Q: What does WC give for Zn2TiGeO6 (space group R3) (remark: doubtful: it includes the strain energy of another functional's geometry)?
A: The formation energy is -2.0 eV per atom.

Q: What does PET-OMAD-S (machine-learned potential) give for ordered CuAlSe0.5S1.5 (space group C2) (under uniaxial strain of +2% in the [010] direction, other dimensions fixed)?
A: The softest optical mode frequency at q = 0 (negative if unstable) is 68.84 cm-1.

Task: estimate the LDA result for CaSn2 (space group Cmcm) (remark: without LO-TO splitting).
Answer: maximum zone-center phonon frequency (no LO-TO splitting) 207 cm-1

Task: estimate the r2SCAN result for LaNi2Ag3 (space group P6/mmm).
Answer: out-of-plane (c-axis) ρλ product 15.60 10⁻¹⁶ Ω m²

Task: estimate the r2SCAN result for Mg3Sc4Hf (space group P4/mmm).
Answer: formation energy 0.0 eV per atom

Task: estimate the HISS result for Zr2AgAl3 (space group R-3m).
Answer: mean atomic volume 18 A^3/atom

Q: What does WC give for CsLiSnBr4Cl2 (space group C2) (remark: without LO-TO splitting)?
A: The maximum zone-center phonon frequency (no LO-TO splitting) is 311 cm-1.

Task: estimate the PBEsol result for V2FePd5 (space group I4/mmm).
Answer: magnetization M 0.5 μB/atom

Q: What does PET-OMat-S (machine-learned potential) give for Pb2SeTe (space group P4/nmm) (+0.8% biaxial strain in the (001) plane)?
A: The softest optical mode frequency at q = 0 (negative if unstable) is -46.91 cm-1.

Q: What does rVV10+U give for Zn3TeS2 (space group I212121)?
A: The calculated minimum vertical band gap is 1.021 eV.

Q: What does HSE06 give for W3VCN (space group Imm2) ((010)-plane biaxial strain: +3%)?
A: The average DOS within approximately ±0.2 eV of the Fermi level is 0.262 states/eV per atom, the strain energy is 47.90 meV/atom and the mean in-plane normal stress in the tension-positive convention is 20.59 GPa.

Task: estimate the PBEsol result for LuCu4Au (space group F-43m).
Answer: VRH Poisson's ratio 0.346, aggregate compressional wave velocity VP 4.121 km/s, polycrystalline transverse sound velocity 2.001 km/s and Debye temperature from elastic wave velocities 277.5 K
In the lab, it shows a Debye temperature of 265 K (polycrystal, calorimetric, relaxation calorimetry).

Task: estimate the r2SCAN result for BaZnTe2O7 (space group Ama2) (external pressure of 7.5 GPa).
Answer: mean atomic volume 13 A^3/atom
In experiments on BaZnTe2O7 (Ama2) at ambient pressure, the volume is 14.12 Å³/atom (296 K, diffraction).

Task: estimate the r2SCAN result for Mn2CoAl (space group F-43m) (under uniaxial strain of +1% in the [001] direction, other dimensions fixed).
Answer: max. atomic spin moment ms 3.672 μB, strain energy 0.698 meV/atom and uniaxial stress (tension positive) 1.621 GPa

Q: What does PET-OMat-S (machine-learned potential) give for Sc4PtAg3 (space group P4/mmm)?
A: The C44 is 43.21 GPa, the VRH Poisson's ratio is 0.357, the aggregate compressional wave velocity VP is 4.093 km/s, the polycrystalline transverse sound velocity is 1.928 km/s and the Debye temperature from elastic wave velocities is 239.0 K.

Task: estimate the MACE-MPA-0 (machine-learned potential) result for Au2PdZn (space group P4/mmm).
Answer: softest optical mode frequency at q = 0 (negative if unstable) 67.59 cm-1

Q: What does PET-OMat-S (machine-learned potential) give for TaZr2MoP4 (space group Pmm2)?
A: The compression modulus is 153 GPa.

Task: estimate the PBEsol result for WCo2Ni (space group P4/mmm).
Answer: average vF 2.374 10⁵ m/s, G_Hill 149.9 GPa, E_VRH 385.0 GPa, C11 445.2 GPa, C12 208.6 GPa and C13 231.7 GPa

Q: What does r2SCAN give for Y2AsTe (space group R-3m)?
A: The formation energy is -1.8 eV per atom.

Q: What does Stillinger-Weber (force field) give for Cd5HgSe2Te4 (space group C2)?
A: The compression modulus is 46 GPa.

Q: What does rVV10 give for ordered Hf0.6Zr0.4S0.2Se1.8 (space group P3m1)?
A: The reciprocal of the direction-averaged inverse hole effective mass is 0.309 m_0, the G_Hill is 23.15 GPa, the E_VRH is 57.24 GPa, the C11 is 112.3 GPa and the C12 is 24.19 GPa.

Task: estimate the rVV10 result for HfSn2S4Se2 (space group Cm) (+2.4% biaxial strain in the (001) plane).
Answer: softest optical mode frequency at q = 0 (negative if unstable) 42.64 cm-1

Task: estimate the HSE06 result for Sc2NiAs (space group Amm2).
Answer: formation energy -1.0 eV per atom

Q: What does r2SCAN give for Ba2OTe (space group P4/nmm)?
A: The softest optical mode frequency at q = 0 (negative if unstable) is 36.55 cm-1, the mean clamped-ion dielectric constant is 4.835, the directionally averaged long-wavelength refractive index is 2.199 and the birefringence Δn (ne − no) is -0.073.

Q: What does r2SCAN give for Mg2Sb2O7 (space group C2/m)?
A: The avg. NN distance at the Sb site (4 neighbors) is 1.890 Å.

Q: What does PET-MAD-S 1.6 (machine-learned potential) give for CaMg5P4 (space group P-3m1)?
A: The G_Hill is 38.83 GPa, the E_VRH is 96.06 GPa, the C11 is 124.9 GPa, the C12 is 44.57 GPa, the C13 is 28.34 GPa and the C33 is 101.3 GPa.

Q: What does PBEsol give for LaAg2Si2 (space group I4/mmm)?
A: The softest optical mode frequency at q = 0 (negative if unstable) is 100.1 cm-1.

Task: estimate the r2SCAN result for LiLuPtSn (space group F-43m).
Answer: reciprocal of the direction-averaged inverse hole effective mass 0.221 m_0

Q: What does PBEsol give for ordered Cd0.75Zn0.25Se (space group I-42m)?
A: The softest optical mode frequency at q = 0 (negative if unstable) is 44.69 cm-1.

Task: estimate the optB86b-vdW result for La2PtCuN (space group P4/mmm).
Answer: average DOS within approximately ±0.2 eV of the Fermi level 0.625 states/eV per atom

Q: What does BEEF-vdW give for SrCaIr4Ge4 (space group Cmmm) (+1.5% biaxial strain in the (001) plane, other dimensions held)?
A: The average DOS within approximately ±0.2 eV of the Fermi level is 0.281 states/eV per atom, the strain energy is 5.784 meV/atom and the mean in-plane normal stress in the tension-positive convention is 3.279 GPa.

Q: What does SevenNet-l3i5 (machine-learned potential) give for LaPd2Al (space group P63/mmc)?
A: The mean atomic volume is 21 A^3/atom.